Computed values

| compound | symmetry | case | method | remark | result | lab value |
|---|---|---|---|---|---|---|
| trilithium heptaphosphide | R3m | - | r2SCANh | - | mean atomic volume 20.8 Å³/atom | - |
| germanium phosphide | P4/mmm | - | a learned potential, harmonic, on a structure that the potential relaxed and DFT didn't | - | MLIP-predicted lowest ω_opt(Γ) (< 0 if imaginary) 73 1/cm; maximum phonon frequency at Γ from a machine-learned interatomic potential (no NAC) 449 1/cm; lowest phonon frequency at cell-doubling wavevectors from a machine-learning potential (negative if imaginary) 56 1/cm; wavenumber of the largest imaginary mode from a machine-learned force field (written as negative, 0 if absent) 0 1/cm; highest phonon frequency from a machine-learned interatomic potential 450 1/cm; ⟨ωph⟩ (ML potential) 202 1/cm | GeP (C2/m): highest zone-centre phonon 375 cm⁻¹ (single crystal, polarised Raman) |
| KScTi2O6 | Pmc21 | - | r2SCAN | - | mean atomic volume 11.1 Å³/atom | - |
| yttrium molybdenum silicide (Y2Mo3Si4) | P21/c | - | r2SCAN | - | mean atomic volume 16.8 Å³/atom | - |
| D4 silver antimony telluride | - | - | PBE | - | mean atomic volume 28.6 Å³/atom | AgSbTe2 (P4/mmm): volume 27.91 Å³/atom (293 K, diffraction) |
| Ni2Be2Cd intermetallic | I4/mmm | spin polarisation off | r2SCAN | - | modulus of rigidity 61 GPa; elastic modulus 162 GPa | - |
| 1T-silicon ditelluride | P-3m1 | - | r2SCAN+D4 | - | net magnetic moment μ 0.00 μB/atom | - |
| TcO(SO4) | C2/c | - | HSE06 | - | calculated direct band gap 2.11 eV | - |
| Al2Te2Se | Imm2 | - | HSEsol | - | mean atomic volume 29.4 Å³/atom | - |
| holmium lutetium sulfide (HoLuS3) | R32 | - | r2SCAN+rVV10 | 4f levels left out | calculated electronic band gap 2.84 eV | - |
| Ni5Te3 | I4/mmm | - | r2SCAN+rVV10 | - | E_form -0.10 eV atom⁻¹ | - |
| rubidium barium arsenide (Rb2BaAs2) | P63/mmc | - | HSE06 | - | E_form -0.71 eV atom⁻¹ | - |
| copper germanium telluride | Imm2 | - | r2SCAN+rVV10 | - | E_form -0.10 eV atom⁻¹ | Cu2GeTe3 (phase not stated): formation enthalpy -92 kJ/mol (298 K, EMF) |
| MnAs2O6 | P-31m | - | r2SCAN | - | density 5.32 g/cm³; decomposition energy ΔEd (compound minus competing phases) -14 meV atom⁻¹; energy of cohesion 4.42 eV atom⁻¹ | - |
| cesium ytterbium chloride (Cs2YbCl4) | I4/mmm | - | r2SCAN | - | mean atomic volume 35.8 Å³/atom | - |
| FeCo2Pt intermetallic | P4/mmm | - | PBE | - | net magnetic moment μ 1.64 μB/atom | - |